DFT results

According to GLLB-SC, Ga3AlN4 in P3m1 (-0.5% biaxial strain in the (0001) plane) has a directionally averaged hole effective mass (harmonic mean) of 0.651 m0.
According to PBE+D3(BJ), ordered AlTe0.5Se0.5 in No. 187 has a directionally averaged hole effective mass (harmonic mean) of 0.325 m0.
At the DFT (PBE) level, Co2SbAsS2 in No. 4 shows a directionally averaged hole effective mass (harmonic mean) of 0.535 m0.
As measured, WSe2 (single layer, P63/mmc) has a hole mass of 0.54 m_e (monolayer, film, ARPES). According to GLLB-SC, 2H-WSe2 in P63/mmc has a directionally averaged hole effective mass (harmonic mean) of 0.852 m0.
When unstrained TiO2 (anatase, I41/amd) is measured, the hole mass is 0.8 m_e (298 K). According to AM05, TiO2(B) (uniaxial strain ∥ [001]: +2.4%) has a directionally averaged hole effective mass (harmonic mean) of 3.193 m0, a strain energy Es of 4.043 meV per atom and an axial stress under uniaxial loading (tensile positive) of 4.431 GPa.
At the DFT (PBE) level, TlScZr2O6 in No. 38 (remark: doubtful) shows a directionally averaged hole effective mass (harmonic mean) of 1.440 m0.
At the GLLB-SC level, MgCd4ZnS6 in P3m1 (+1.2% biaxial strain in the (10-10) plane) shows a directionally averaged hole effective mass (harmonic mean) of 0.582 m0.
At the DFT (PBE) level, an atomically thin sheet of ordered Hf0.5Zr0.5Se2 (ε_biax = +3% in plane) shows a directionally averaged hole effective mass (harmonic mean) of 0.185 m0.
According to PW91, ordered LiTa0.5Nb0.5O3 in No. 148 (uniaxial strain ∥ [1-100]: +2%) (remark: doubtful) has a directionally averaged hole effective mass (harmonic mean) of 1.859 m0.
At the DFT (PBEsol) level, AgHgAsS3 in Cc (remark: doubtful) shows a directionally averaged hole effective mass (harmonic mean) of 0.807 m0.
According to WC, NaAgCl2 in No. 160 (remark: doubtful) has a directionally averaged hole effective mass (harmonic mean) of 1.082 m0.
At the LDA (VWN)+SOC level, YIn2N3 in No. 164 (remark: doubtful) shows a directionally averaged hole effective mass (harmonic mean) of 0.655 m0.